{"formula": "ReK2RbO4", "sg": "I-4", "case": "under biaxial strain of +1.6% in the (001) plane, other dimensions fixed", "xc": "r²SCAN", "remark": "without LO-TO splitting", "top optical phonon [cm⁻¹]": 852}
{"formula": "Zn3CdO4", "sg": "P-4m2", "case": "+0.5% strain applied along the [001] axis", "xc": "r²SCAN", "remark": "without LO-TO splitting", "top optical phonon [cm⁻¹]": 541}
{"formula": "CdSrSi", "sg": "P63/mmc", "xc": "PET-MAD-S 1.6 (machine-learned potential)", "remark": "without LO-TO splitting", "top optical phonon [cm⁻¹]": 273}
{"formula": "NbYb6O12", "sg": "R-3", "xc": "r²SCAN", "remark": "without LO-TO splitting", "top optical phonon [cm⁻¹]": 749}
{"formula": "AgYSSe", "sg": "R3m", "case": "on the lattice of NaYSSe", "xc": "r²SCAN", "remark": "without LO-TO splitting", "top optical phonon [cm⁻¹]": 238}
{"formula": "galena (PbS)", "sg": "Fm-3m", "case": "+0.5% uniaxial strain along [110]", "xc": "MACE-MPA-0 (machine-learned potential)", "remark": "without LO-TO splitting", "top optical phonon [cm⁻¹]": 26, "experiment": "unstrained PbS (Fm-3m): highest zone-centre phonon = 65.04 cm⁻¹ (300 K, zone-centre TO phonon)"}
{"formula": "LiBa2AgAs2", "sg": "P-6m2", "xc": "PBEsol", "remark": "without LO-TO splitting", "top optical phonon [cm⁻¹]": 342}
{"formula": "In2GaTeSe2", "sg": "P3m1", "case": "+1.6% uniaxial strain along [11-20]", "xc": "r2SCAN+D3(BJ)", "remark": "without LO-TO splitting", "top optical phonon [cm⁻¹]": 257}
{"formula": "Si5CGe4", "sg": "I-4m2", "xc": "PET-OMAD-S (machine-learned potential)", "remark": "without LO-TO splitting", "top optical phonon [cm⁻¹]": 543}
{"formula": "BSeCl", "sg": "Amm2", "case": "uniaxial ε_[010] = +2%, ε⊥ = 0", "xc": "LDA", "remark": "without LO-TO splitting", "top optical phonon [cm⁻¹]": 990}
{"formula": "Al2PSb", "sg": "Pmc21", "case": "+1.2% strain applied along the [001] axis", "xc": "PBEsol", "remark": "without LO-TO splitting", "top optical phonon [cm⁻¹]": 413}
{"formula": "BaSe2Te", "sg": "Cc", "xc": "HSE06", "remark": "doubtful: it relaxed to a cell whose proportions differ from the given one's by over 8%; without LO-TO splitting", "top optical phonon [cm⁻¹]": 227}